Computed values

Crystal	Space group	Method	Result	expt.
LaY5C3Se3	Cm	DFT-r2SCAN	density 5.642 g/cm³; mean distance to the nearest neighbour 2.628 Å; lattice constant a 6.614 Å; lattice constant b 11.45 Å; lattice constant c 7.011 Å; β of the conventional cell 108.3 °	-
tetragonal FeSi2	-	DFT-r2SCAN	density of states within about 0.4 eV of the Fermi level 0.376 states/eV per atom	-
tetragonal Nb3Al2	No. 127	mBEEF	density of states within about 0.2 eV of the Fermi level 0.401 states/eV per atom	-
tetragonal Na4NpO5	No. 87	DFT-r2SCAN	volume 13 Å³ per atom	volume 13.10 Å³/atom (298 K, diffraction)